At the DFT (r2SCAN) level, Ni2Pd3Fe3Mn2 [P4mm, tetragonal] (remark: not the ground state) shows a calculated band gap of 0.0 eV.
According to HISS, the PdIr2Fe (11-20) surface [R3m, rhombohedral] (4.0 Å film) has a calculated band gap of 0.0 eV.
According to HSE03, a (110) surface slab of RhTiAs (about 8 Å thick (on the ordered crystal's own axes), with P for the outermost As) has a calculated band gap of 0.4 eV.
At the hybrid DFT (HSE06) level, the PtCoGe4 (11-20) surface [R-3m, rhombohedral] (4.1 Å film) shows a calculated band gap of 0.0 eV.
According to hybrid DFT (HSE06), AlAg2 [C2/m, monoclinic] has a calculated band gap of 0.0 eV.
According to hybrid DFT (HSE06), SnGaMn [I4/mmm, tetragonal] has a calculated band gap of 0.0 eV.
At the DFT-PBEsol level, the Zn3MgS4 (010) surface [Cm, monoclinic] (5.8 Å film) shows a calculated band gap of 2.9 eV. Experimentally, Zn0.75Mg0.25S (alloy, P63mc) has a band gap of 3.95 eV (film, 300 K, optical transmission).
At the hybrid DFT (HSE06) level, the Al3Rh2Ir (101) surface [P4/mmm, tetragonal] (11.3 Å film) shows a calculated band gap of 0.0 eV.
According to hybrid DFT (HSE06), the ZnCd2MgS4 (11-20) surface [R3m, rhombohedral] (8.0 Å film) has a calculated band gap of 3.2 eV.
According to LDA (VWN), TiTe2 [P6_3mc, hexagonal] has a calculated band gap of 0.0 eV. Experimentally, TiTe2 (P-3m1) has a band gap of 0 eV (metallic, no gap).
According to hybrid DFT (HSE06), NiCoRuFe [Fmmm, orthorhombic] has a calculated band gap of 0.0 eV.
According to hybrid DFT (HSE06), CoTiSi4 [R-3m, rhombohedral] has a calculated band gap of 0.0 eV.